Simulation summary

Q: What does HISS give for intermetallic YZrIr2Ga in F222?
A: The cell volume per atom is 19.6 Å³ per atom.

Task: estimate the DFT-r2SCAN result for intermetallic MnFe2Ni in R-3m.
Answer: cell volume per atom 12.2 Å³ per atom

Q: What does DFT-r2SCAN give for HfSi2GeO8 in Cmm2?
A: The cell volume per atom is 9.3 Å³ per atom.

Measurements on unstrained Pd (Fm-3m) find a volume of 14.71 Å³/atom (diffraction).
Q: What does MACE-MPA-0 (machine-learned potential) give for Pd (uniaxially strained by +2.4% along [110])?
A: The cell volume per atom is 15.6 Å³ per atom.

As measured, unstrained Ti (P63/mmc) has a volume of 17.66 Å³/atom (diffraction).
Task: estimate the DFT-PBEsol result for α-Ti in P63/mmc (uniaxially strained by -1% along [0001]).
Answer: cell volume per atom 16.7 Å³ per atom

Task: estimate the DFT-HSE06 result for CaYAu2Ge2 in P-3m1.
Answer: cell volume per atom 21.7 Å³ per atom

Task: estimate the DFT-r2SCAN result for LaGeN2F in Cmcm (-1.6% uniaxial strain along [100]).
Answer: cell volume per atom 15.8 Å³ per atom

As measured, TaS2 (P63/mmc) has a volume of 19.18 Å³/atom (diffraction).
Task: estimate the HSE06+D3(BJ) result for 2H-TaS2.
Answer: cell volume per atom 18.0 Å³ per atom

Q: What does DFT-r2SCAN give for intermetallic HfRuFeAl in F-43m?
A: The cell volume per atom is 14.5 Å³ per atom.

Q: What does DFT-HSE06 give for CaZn5P4 (calcium zinc phosphide) in P-3m1?
A: The cell volume per atom is 18.1 Å³ per atom.

Task: estimate the DFT-r2SCAN result for In3GaB2Sb6 in P3m1.
Answer: cell volume per atom 28.2 Å³ per atom

Q: What does rev-vdW-DF2 give for Mg5Si (magnesium silicide) in P-62m?
A: The cell volume per atom is 21.7 Å³ per atom.